Calculated properties

formula  space group  case  expt.  theory  remark  result
Zr3SnO8  P2  -  -  r²SCAN  -  equilibrium crystal shape (ECS) sphericity Ψ 0.931
tetragonal Mg-Zr-Ga compound MgZrGa$_2$  P4/mmm, no. 123  -  -  r²SCAN  -  density ρ 5.93 g/cc; ΔE vs. competing phases 8 meV/atom; atomisation energy per atom 3.75 eV/atom; N(E$_F$) 0.27 per eV per atom
orthorhombic SnNb$_2$O$_6$ (tin niobium oxide)  Pnma, no. 62  -  -  HSE06  -  calculated smallest direct gap 2.53 eV
rhombohedral Zr$_8$O$_2$N$_3$  R$\bar{3}$m, no. 166  (01$\bar{1}$2) surface  -  r²SCAN  -  adsorption energy of intact H$_2$ (r²SCAN) -0.21 eV
orthorhombic LiBaGe$_2$ (lithium barium germanide)  Pnma, no. 62  -  -  r2SCAN+rVV10  -  volume 25 Å^3/atom
monoclinic Zr$_5$S$_2$ (zirconium sulfide)  C2/c, no. 15  (311) surface  -  r2SCAN+rVV10  -  specific surface energy 1.8 J m⁻²
Ni2PdSi4  R-3m  -  -  r²SCAN  -  modulus of rigidity 70 GPa; Young's modulus 186 GPa
orthorhombic Nd$_5$Tl$_2$Te$_2$ (neodymium thallium telluride)  Cmce, no. 64  -  -  r2SCAN+rVV10  4f moments left out  net spin moment 0.3 μB per atom
tetragonal BaAg$_2$GeS$_4$  I$\bar{4}$2m, no. 121  -  band gap = 2.02 eV (powder, UV-Vis-NIR diffuse reflectance)  HSE06  -  calculated bandgap energy 1.7 eV
rhombohedral CdInSbTe  R3m, no. 160  -  -  a fit to the RPA's screening (on r2SCAN's bands)  -  inverse range of the dielectric screening 1.11 Å⁻¹
Li3Ca2  Fdd2  (111) surface  -  r²SCAN  on the Li2Ca side of (111), N next to Ca and Li, H to Ca  kinetic barrier to dissociation of surface-bound NH$_3$ with the r2SCAN meta-GGA 0.91 eV; r2SCAN E$_{act}$ for surface dissociation of NH$_3$ (gas-phase initial state) 0.10 eV; E$_{TS}$ for NH$_3$ dissociation in r2SCAN 0.095 eV
tetragonal LaIrSi$_3$ (lanthanum iridium silicide)  I4mm, no. 107  -  -  r²SCAN  -  net spin moment 0.0 μB per atom
tetragonal V$_3$Si$_2$ (vanadium silicide)  P4/mbm, no. 127  -  -  PBEsol  -  volume 13 Å^3/atom
calcite-type ZnCO$_3$  -  (10$\bar{1}$7) surface  -  r²SCAN  -  specific surface energy 0.6 J m⁻²
2H-SiC  -  substitutional B impurity at the Si site  -  a hydrogen-like model (on r2SCAN's band mass)  a hydrogen-like estimate  energy separation between the deepest defect level and the nearest band edge 0.16 eV; B acceptor level above the valence band maximum 0.16 eV
Sc2ZnN  Cmcm  -  -  r2SCAN+rVV10  -  bulk elastic modulus 117 GPa
tetragonal Sr$_2$Zn$_3$As$_2$O$_2$  I4/mmm, no. 139  -  -  r2SCAN+rVV10  -  density ρ 5.91 g/cc; ΔE vs. competing phases -12 meV/atom; atomisation energy per atom 3.83 eV/atom
CeRu2Si2  I4/mmm  -  volume = 17.15 Å³/atom (diffraction)  r²SCAN  -  volume 17 Å^3/atom
hexagonal La-Au compound LaAu$_3$  P6$_3$/mmc, no. 194  -  -  r²SCAN  -  bulk elastic modulus 85 GPa
LiMn2O4  I41/amd  -  LiMn2O4 (spinel, Fd-3m): density = 4.2 g/cm³ (theoretical (X-ray) density)  r²SCAN  -  density ρ 4.35 g/cc; ΔE vs. competing phases 20 meV/atom; atomisation energy per atom 4.91 eV/atom; N(E$_F$) 0.43 per eV per atom
LaTaN3  P21/c  neutral Ta vacancy  -  r²SCAN  -  net magnetic moment of the vacancy supercell relative to the pristine supercell 1 Bohr magnetons
alpha-Gd  -  -  saturation moment per atom = 7.63 μB (0 K)  r2SCAN+rVV10  -  net spin moment 7.9 μB per atom
zincospiroffite (Zn$_2$Te$_3$O$_8$)  -  -  -  r2SCAN+rVV10  -  modulus of rigidity 24 GPa; Young's modulus 64 GPa
monoclinic Ca$_2$P$_2$Se$_6$  P2$_1$/c, no. 14  -  -  an estimate of Ce³⁺'s light (r2SCAN+U ΔSCF and a learned potential's force constants, scaled to measurement)  -  est. Ce(III) 5d-to-4f transition energy in emission 2.49 eV
orthorhombic Ce-Tm-Ru compound CeTmRu  Pnma, no. 62  (101) surface  -  r²SCAN  -  work function Φ 3.0 eV
orthorhombic Mg$_3$HgO$_4$ (magnesium mercury oxide)  Pmn2$_1$, no. 31  -  -  HSE06  -  electron Fermi-surface complexity factor calculated with the HSE06 hybrid functional 1; HSE06 conduction-band effective mass in the light-mass direction 0.33 m_e; HSE06 conduction-band effective mass in the heavy-mass direction 0.37 m_e; smallest HSE06-calculated vertical energy difference between the electron band and the next band near the CB edge 2.44 eV; assured electron Fermi-surface complexity factor N$_v$*K* at the HSE06 level 1; assured conduction-band density of states effective mass at the HSE06 level 0.34 m_e
tetragonal Zr$_2$Si (zirconium silicide)  I4/mcm, no. 140  -  formation enthalpy = -209.2 kJ/mol  r²SCAN  -  E$_{form}$ -0.8 eV/atom
hexagonal Hf$_{36}$Si$_{17}$C$_{18}$Sb  P$\bar{6}$m2, no. 187  -  -  r²SCAN  -  net spin moment 0.0 μB per atom
rhombohedral Sb$_4$Te$_2$S  R$\bar{3}$m, no. 166  -  -  r²SCAN  -  net spin moment 0.0 μB per atom
DyPt2In  P63/mmc  -  -  PBEsol  -  density ρ 14.10 g/cc; ΔE vs. competing phases -19 meV/atom; N(E$_F$) 0.54 per eV per atom
monoclinic As$_4$S$_4$  C2/c, no. 15  -  As4S4 (pararealgar, P21/c): density = 3.5 g/cm³ (from X-ray cell)  r²SCAN  -  density ρ 3.25 g/cc; ΔE vs. competing phases -6 meV/atom; atomisation energy per atom 3.08 eV/atom
cubic Ti$_3$ZnN (titanium zinc nitride)  Pm$\bar{3}$m, no. 221  -  -  r²SCAN  -  density ρ 5.43 g/cc; ΔE vs. competing phases 23 meV/atom; atomisation energy per atom 5.04 eV/atom; N(E$_F$) 0.61 per eV per atom